Simulation summary

According to MACE-MPA-0 (machine-learned potential), triclinic ZnInAl3 (P-1) has a VRH shear modulus G of 12.54 GPa, a Hill-averaged Young's modulus of 34.92 GPa, a Γ-point frequency of the computational cell's topmost phonon branch of 295.4 cm^-1, a Voigt-Reuss-Hill Poisson ratio ν_VRH of 0.393, a polycrystalline longitudinal sound velocity of 3.912 km s⁻¹ and a vt (polycrystal) of 1.645 km s⁻¹.

At the GGA-PBE level, substitutional iodine on the tellurium site (next to 1 Bi and 2 Sb) in a sheet of BiSbTe3 (1 out of 12) shows a lattice constant a of 4.485 Å, a b lattice parameter of 7.610 Å, a thickness d from the bottommost to the topmost atom of 7.583 Å, an average bond length at the dopant site (3 nearest neighbors) of 3.261 Å and a per-atom area change ΔA/A0 of 3.188 %.

According to GGA-PBEsol, the (110) surface of tetrataenite (NiFe) (7.0 Å thick film) has a density of states within about 0.2 eV of the Fermi energy of 1.067 states/eV per atom and a max. atomic spin moment ms of 2.882 μ_B.

At the GGA-PBE level, AuCu3-type YIn3 (remark: doubtful) shows a density of states within about 0.4 eV of the Fermi energy of 0.404 states/eV per atom.

At the GGA-PBEsol level, a (110)-oriented film of PtFe (ca. 8 Å thick, outermost iron exchanged for cobalt) shows a WF of 5.07 eV.

According to MACE-MPA-0 (machine-learned potential), monoclinic Ag3Al4 (C2/m) has a V/N of 16.7 Å³ per atom.

According to MS2, the trigonal InGaAlP3(11-20) surface (P3m1) (7.9 Å thick film) has an electron affinity of 4.11 eV.

At the rVV10 level, a sheet of In2SeS (R3m) (1 layer) (remark: doubtful) shows a VBM depth below vacuum of 6.41 eV.

According to GGA-PBEsol, SrNbO3 (R-3m) has a V/N of 13.0 Å³ per atom. In experiments on SrNbO3 (Pnma), the volume is 13.07 Å³/atom (diffraction).

According to PBE0, monoclinic YIn3O6 (Pc) has a computed band-gap energy of 4.08 eV.

According to GGA-PBEsol, the cubic NiCu2(111) surface (Fm-3m) (6.3 Å thick film) (remark: doubtful: it includes the strain energy of another functional's geometry) has a γ_surf of 0.91 J/m2.

According to GGA-PBEsol, the rhombohedral GaInPSb(11-20) surface (R3m) (8.5 Å thick film) has a γ_surf of 0.58 J/m2.

At the PET-OMAD-S (machine-learned potential) level, orthorhombic Pd2Pt2Cd8Mg3Zn (Fmm2) shows a VRH shear modulus G of 35.00 GPa, a Hill-averaged Young's modulus of 93.80 GPa, a Γ-point frequency of the computational cell's topmost phonon branch of 299.4 cm^-1 and an alloy formation enthalpy from the Pmm2 parent compounds PdPtCd4Zn2 and PdPtCd4Mg2 of -3.747 meV per atom.

At the PET-OMAD-S (machine-learned potential) level, chalcopyrite CuAlSe2 (I-42d) shows a K0 of 70 GPa. In the lab, it shows a bulk modulus of 84 GPa (chalcopyrite).

At the DFT-LDA level, a sheet of Sn2SeS3 shows a computed largest eigenvalue gap in the neighborhood of the Fermi level of 1.105 eV and a computed highest occupied to lowest unoccupied eigenvalue gap of 1.105 eV.

According to r2SCAN+rVV10, an isolated sheet of monoclinic MoSSe (Cm) (1-layer slab) has an electron affinity of 4.20 eV.

According to TPSS, a neutral copper vacancy in MoSi2-type Hf2Cu (Cu-rich case, periodic cell with 27 atoms) (remark: doubtful: it includes the strain energy of another functional's geometry) has a formation enthalpy of 1.13 eV.

According to GGA-PBEsol, orthorhombic CoNiAs2 (Pnnm) has a density of states within about 0.4 eV of the Fermi energy of 0.664 states/eV per atom.

According to GGA-PBE, substitutional cadmium on the aluminum site (site 2 of 2) in monoclinic ScGaAl2N4 (Pm) (1 out of 8) (remark: doubtful: the moment doesn't fit the electron count, so bands are partly filled on this k-mesh) has a computed largest eigenvalue gap in the neighborhood of the Fermi level of 2.610 eV and a computed highest occupied to lowest unoccupied eigenvalue gap of 0.000 eV.

According to BLYP, a neutral carbon vacancy (next to 3 Al and 3 Zr) in rhombohedral Al4Zr2C5 (R-3m) (relative to the pure elements, supercell of 33 atoms) (remark: doubtful: it includes the strain energy of another functional's geometry) has a formation enthalpy of 1.15 eV.

At the revPBE level, substitutional silver on the copper site in tetragonal TiCuAl4 (I-4m2) (1 out of 4) shows a density of states within about 0.4 eV of the Fermi energy of 0.454 states/eV per atom.

According to GGA-PBE, the (010) surface of PdSe2 (Pa-3) (6.3 Å film) has a density of states within about 0.2 eV of the Fermi energy of 0.249 states/eV per atom.

According to GGA-PBE, the monoclinic KSb2(010) surface (C2/m) (6.3 Å thick film) has an electron affinity of 2.38 eV.

According to GGA-PBEsol, the (11-20) surface of Y4AgHg2In (R-3m) (7.8 Å film) has a γ_surf of 1.03 J/m2.

According to r²SCAN, substitutional arsenic on the silicon site (6-fold site) in trigonal NbReSi (P31m) (1 out of 9) has a density of states within about 0.4 eV of the Fermi energy of 0.444 states/eV per atom.

At the HSE06@PBE level, an isolated sheet of monoclinic WMoSTe3 (Cm) (1-layer slab) shows a computed min. direct gap of 1.673 eV.

According to GGA-PBEsol, the zinc-blende cadmium(II) sulfide(110) surface (F-43m) (10.3 Å thick film) has an electron affinity of 4.43 eV. As measured, CdS (P63mc) has an electron affinity of 4.8 eV (single crystal, photoemission).

At the HSE level, orthorhombic In2Al2P3As (Amm2) shows a computed band-gap energy of 2.05 eV.

At the r²SCAN level, the (111) surface of Li2O (Fm-3m) (15.9 Å film) shows an electron affinity of 0.70 eV.

According to optB88-vdW, a neutral germanium vacancy in tetragonal MoGeSi (I4mm) (relative to the pure elements, supercell of 27 atoms) (remark: doubtful: it includes the strain energy of another functional's geometry) has a formation enthalpy of 1.85 eV.

According to SevenNet-l3i5 (machine-learned potential), rhombohedral ScAlIn2O6 (R3) has a V/N of 11.7 Å³ per atom.

According to GGA-PBE, the (001) surface of Na4OBr2 (I4/mmm) (7.3 Å film) has a γ_surf of 0.18 J/m2.